DFT results

## MnSnTeO6 [P321]
HSE06 results
remark: the magnetic order is undecided
largest atomic moment: 4.24 μB
magnetisation: 0.00 T
lead of parallel spins over the best other order: -4 meV per magnetic atom
experimental value: ordered moment = 5.1 μB (chiral trigonal, MnSb2O6 type, for Mn, 3 K, neutron powder diffraction), saturation moment per atom = 0.5444 μB (chiral trigonal, MnSb2O6 type, powder, 2.5 K, pulsed-field magnetisation)

## Sr3LaZnRuO8 [Amm2]
r2SCAN results
largest atomic moment: 1.52 μB
magnetisation: 0.00 T
lead of parallel spins over the best other order: -12 meV per magnetic atom

## Ca16Sn15AsO48 [P-1]
r²SCANh results
remark: the magnetic order is undecided
largest atomic moment: 0.18 μB
magnetisation: 0.01 T

## NiGe(BO3)2 [R-3]
r2SCAN results
remark: the magnetic order is undecided
largest atomic moment: 1.70 μB
magnetisation: 0.27 T
lead of parallel spins over the best other order: 0.0 meV per magnetic atom

## Sr12Co6Si11O39(CO3) [P1]
r²SCAN+U results
largest atomic moment: 2.51 μB
magnetisation: 0.00 T
lead of parallel spins over the best other order: -3 meV per magnetic atom

## Sc3Ge [P42/n]
r²SCAN+rVV10 results
remark: the magnetic order is undecided
largest atomic moment: 0.32 μB
magnetisation: 0.19 T
size of the spin polarisation at Fermi level: 1 %
lead of parallel spins over the best other order: 0.0 meV per magnetic atom

## Nd2OsSi2 [C2/m]
r2SCAN results
remark: 4f moments left out; the magnetic order is undecided
largest atomic moment: 0.11 μB
magnetisation: 0.04 T
size of the spin polarisation at Fermi level: 42 %

## triclinic nickel metavanadate
r2SCAN results
largest atomic moment: 1.58 μB
magnetisation: 0.00 T
lead of parallel spins over the best other order: -1 meV per magnetic atom

## Hf2Ti3Ga4 [Cmcm]
r2SCAN results
remark: the magnetic order is undecided
largest atomic moment: 0.78 μB
magnetisation: 0.00 T
size of the spin polarisation at Fermi level: 0.00 %
lead of parallel spins over the best other order: -3 meV per magnetic atom

## K7Ca8Bi8CdCl48 [P-3]
r2SCAN results
remark: the magnetic order is undecided
largest atomic moment: 0.41 μB
magnetisation: 0.01 T
lead of parallel spins over the best other order: 0.0 meV per magnetic atom

## manganochromite (manganese chromite)
r²SCAN+rVV10 results
largest atomic moment: 3.91 μB
magnetisation: 0.32 T
lead of parallel spins over the best other order: -49 meV per magnetic atom
experimental value: saturation moment per atom = 0.166 μB (spinel, 0 K)

## double perovskite barium gadolinium niobate [I4/m]
r2SCAN results
remark: the magnetic order is undecided
largest atomic moment: 6.84 μB
magnetisation: 0.53 T
lead of parallel spins over the best other order: 0.0 meV per magnetic atom